Calculated properties

As₄B₃In (Cm, no. 8); HSE; formation energy per atom: 0.12 eV/atom
CsCu (Pm3̄m, no. 221), with the lattice vectors of CsAu; SCAN; calculated min. direct gap: 0.789 eV
Ba₄MgSn (P4/mmm, no. 123); SevenNet-0 (machine-learned potential); average volume per atom: 49.3 Å³ per atom
AlAsB₂P₂ (Imm2, no. 44), (100) biaxial strain, ε = +1%; HSE; calculated min. direct gap: 0.954 eV; energy difference ΔE with respect to the unstrained lattice: 3.003 meV/atom; mean in-plane normal stress in the tension-positive convention: 3.139 GPa
RhIrAl2 (Fm-3m); BEEF-vdW; average volume per atom: 13.7 Å³ per atom
BaIr2As2 (I4/mmm); vdW-DF3-opt2; average volume per atom: 21.4 Å³ per atom
GeNi₂SiTi₂ (R3m, no. 160); r²SCAN; mh* (harmonic average over directions): 0.866 m0
C₂HfZr₂ (C2/m, no. 12); optB88-vdW; density of states N(E) averaged over approximately EF ± 0.4 eV: 0.454 states/eV per atom
AgIr₇ (P4/mmm, no. 123); LDA; density of states N(E) averaged over approximately EF ± 0.2 eV: 0.870 states/eV per atom
AlCoRuTa (P4mm, no. 99); PBEsol+DMFT; largest screened d-shell local moment in the paramagnetic phase: 0.261 Bohr magnetons; max. d-shell μ_inst: 1.451 Bohr magnetons; quasiparticle mass enhancement 1/Z: 1.302
AuGaTi (F4̄3m, no. 216); LMBJ (remark: doubtful); mh* (harmonic average over directions): 0.974 m0
InN₄ScY₂ (Cmmm, no. 65), under 5 GPa pressure; r²SCAN; average volume per atom: 13.1 Å³ per atom
AlAu (P2₁3, no. 198); GGA-PBEsol (remark: without LO-TO splitting); ω_max(Γ): 271 cm⁻¹
CdMgSe₃Zn (R3m, no. 160), with the lattice vectors of MgCdZnS₃; r2SCAN+rVV10; calculated min. direct gap: 2.027 eV
OsTlOCl4 (C2/m), +3% biaxial strain in the (100) plane; r2SCAN+rVV10; average volume per atom: 22.2 Å³ per atom
L10 CoPt (P4/mmm, no. 123), -1.2% [110] uniaxial strain; BEEF-vdW; magnetic moment: 1.14 μ_B/atom [measured: unstrained CoPt (P4/mmm): net moment 1.2 μB/atom]